DFT results

orthorhombic ordered Mg0.5Hg0.5S [Pna21, No. 33] was studied in r2SCAN, where its RMS atomic displacement (S, a axis, 298 K) equals 0.120 Å, its square root of the b-axis mean-square displacement of S at 298 K equals 0.120 Å and its root-mean-square displacement of sulfur along the c axis at 298 K equals 0.120 Å. Ni on Mg's site in Bi2Mg4O9 [P-3c1] (site 4d at 1/3 2/3 0.02, in equilibrium with the phases into which the crystal would decompose) was studied in r2SCAN with HSE06 band edges, where its ΔH_f (E_F = E_VBM + E_g/2) equals 0.62 eV. A Ba self-interstitial in rhombohedral barium titanium oxide (in the growth that favours it most) was studied in r2SCAN with HSE06 band edges, where its defect formation energy at the valence band maximum (q = +2) equals 2.06 eV and its defect formation energy at the valence band maximum (q = +1) equals 5.61 eV. Within r2SCAN+SOC, monoclinic Li2 Se4 Sn1 Zn1 [Pc, No. 7] is found to have a Seebeck coefficient at zero doping and T = 900 K of -330 μV K⁻¹. Within r2SCAN, Ir-193 Mossbauer data on cubic Ir3 K2 O9 [I23, No. 197] is found to have an Ir quadrupole splitting of -3.40 mm/s, an EFG tensor eigenvalue V_zz for Ir of -20.7 ×10²¹ V/m² and a quadrupole asymmetry parameter for iridium of 0.64. Within r2SCAN+rVV10, an orthorhombic Y4C5(010)/hexagonal GaN(0001)A junction (remark: this method failed a lab check: work of separation) is found to have a work of separation of 2.99 J m-2. a trigonal GeO2(10-11)/monoclinic La2SiO5(100) junction was studied in r2SCAN+rVV10, where its work of separation equals 1.16 J m-2 and its interface dipole (ID) equals 1.67 eV. cubic Ba2 Ni1 O6 Pt1 [Fm-3m, No. 225] was studied in HSE06, where its calculated energy band gap equals 0.45 eV. Within revTPSS, LaOs4Sb12 [Im-3] is found to have an a of 9.307 Å. In the lab, it shows a = 9.309 Å (filled skutterudite, powder X-ray diffraction). A Ta-on-vanadium antisite defect in monoclinic O5 Ta1 V1 [P21/c, No. 14] (site 4e at 0.35 0.24 0.91, in the growth that favours it most) was studied in r2SCAN with HSE06 band edges, where its ΔH_f (E_F = E_VBM + E_g/2) equals 0.69 eV. amorphous Fe67B28Hf5 was studied in r2SCAN (remark: a learned potential made the glass; the density missed its lab check), where its elastic modulus equals 181.042 GPa, its mean coordination by solid-angle shells equals 11.935 and its mean bond length by solid-angle shells equals 2.45 Å. Within r2SCAN+SOC, orthorhombic La2 S5 Zr1 [Pnma, No. 62] is found to have a S_b (undoped, 600 K) of 85 μV K⁻¹ and a S_c (undoped, 600 K) of 273 μV K⁻¹. Within r2SCAN+rVV10, a BiI3/PbI2 van der Waals heterostructure is found to have an interfacial dipole shift of 0.012 eV. Within r2SCAN with HSE06 band edges, a substitutional S impurity at the N site in tetragonal Hf2 N2 O1 [I4/mmm, No. 139] (in the growth that favours it most) is found to have a ΔH_f (E_F = E_VBM + E_g/2) of 2.72 eV. The 189Os Mössbauer spectrum of Co2PaOsO8 [Cmmm] was studied in r2SCAN, where its Os Mössbauer quadrupole coupling constant e²qQ equals 7.48 mm/s, its EFG tensor eigenvalue V_zz for Os equals 10.5 ×10²¹ V/m² and its quadrupole asymmetry parameter for osmium equals 0.27. Within r2SCAN+rVV10, CsHgPaCl6 [P-31c] is found to have a size of the Hg NMR quadrupolar coupling C_Q of 23.5 MHz and a maximum mercury nuclear quadrupole resonance (NQR) frequency of 11.8 MHz. Within r2SCAN, MgGa2V3O8 [C2] is found to have an E above hull of 0.0 meV per atom, an E_coh per atom of 5.66 eV/atom and a D_calc of 5.11 g/cm³. Within r2SCAN+rVV10, monoclinic Au1 Ba1 Pt1 Sb2 [P21/m, No. 11] is found to have an EFG tensor eigenvalue V_zz for Pt of -7.57 ×10²¹ V/m² and a quadrupole asymmetry parameter for platinum of 0.03. Within r2SCAN+rVV10, orthorhombic As1 Au1 Fr2 [Cmcm, No. 63] is found to have an EFG tensor eigenvalue V_zz for Au of -54.1 ×10²¹ V/m², a quadrupole asymmetry parameter for gold of 0.11, a size of the Au NMR quadrupolar coupling C_Q of 716 MHz and a maximum gold nuclear quadrupole resonance (NQR) frequency of 359 MHz. Within r2SCAN, monoclinic Cs3 K2 O6 Os1 [C2/m, No. 12] is found to have a magnetic ordering (Curie) temperature of 35 K, a T_MF of 46 K, a Weiss temperature θ_W of 46 K, a bandwidth of the spin-wave dispersion of 37 meV, a spin wave stiffness D of 165 meV Å² and an exchange stiffness parameter of 0.28 pJ/m. Nb vacancy in R-Nb2O5 [C2/m] was studied in r2SCAN with HSE06 band edges, where its ε(0/-) − E_v equals 1.35 eV. cubic Br6 Cs2 In1 V1 [Fm-3m, No. 225] was studied in r2SCAN+SOC, where its local orbital moment on V with [−0.02 −0.02 1] as the spin quantisation axis equals -0.018 μB, its local orbital moment on Br with [−0.02 −0.02 1] as the spin quantisation axis equals 0.002 μB, its local orbital moment on V with [1 1 0.04] as the spin quantisation axis equals -0.043 μB and its local orbital moment on Br with [1 1 0.04] as the spin quantisation axis equals 0.002 μB. Within r2SCAN, orthorhombic Ir1 Sc1 Si2 [Pnma, No. 62] is found to have a size of the Ir NMR quadrupolar coupling C_Q of 267 MHz and a maximum iridium nuclear quadrupole resonance (NQR) frequency of 138 MHz. Within r2SCAN, orthorhombic Ga2 Ge1 O4 [Ama2, No. 40] is found to have an electron effective mass including polaronic renormalisation of 2.2 m_e. Within r2SCAN+SOC, tetragonal F6 Mg1 Mn1 V1 [P42nm, No. 102] is found to have a Mn orbital magnetic moment (spin quantization axis along c) of 0.002 μB and a local orbital moment on Mn for spin quantisation along the a axis of 0.002 μB. Within r2SCAN+SOC, monoclinic Co2 Sc2 Si1 [C2/c, No. 15] is found to have a local orbital moment on Sc with [1 0 −0.81] as the spin quantisation axis of -0.003 μB and a local orbital moment on Co with [1 0 −0.81] as the spin quantisation axis of 0.036 μB. Within r2SCAN+U, triclinic Cs3 Mo4 O16 P3 [P1, No. 1] is found to have a Cs RMS displacement per axis at 0 K of 0.056 Å, a Mo RMS displacement per axis at 0 K of 0.034 Å, a P RMS displacement per axis at 0 K of 0.044 Å and an O RMS displacement per axis at 0 K of 0.059 Å. Within HSE06, triclinic Se2 Sr1 Te1 [P1, No. 1] is found to have a calculated E_g (with SOC) of 0.81 eV. Within r2SCAN+SOC, orthorhombic F7 Mn1 Tl1 Zr1 [Cmcm, No. 63] is found to have a MAE density of 0.018 MJ/m³ and a magnetocrystalline energy of 0.017 meV per magnetic atom. Within r2SCAN, Os-189 Mossbauer data on orthorhombic Cu1 F7 Os1 [Imma, No. 74] is found to have an Os Mössbauer quadrupole coupling constant e²qQ of -15.91 mm/s, an EFG tensor eigenvalue V_zz for Os of -22.3 ×10²¹ V/m² and a quadrupole asymmetry parameter for osmium of 0.23. Sr8Rh3IrO16 [I-4] was studied in r2SCAN, where its density of states at the Fermi energy including spin-orbit interaction equals 0.28 per eV per atom. the interface between Sb(0001) and AlN(10−10) was studied in r2SCAN+rVV10 (remark: this method failed its lab check), where its contact angle equals 42 deg.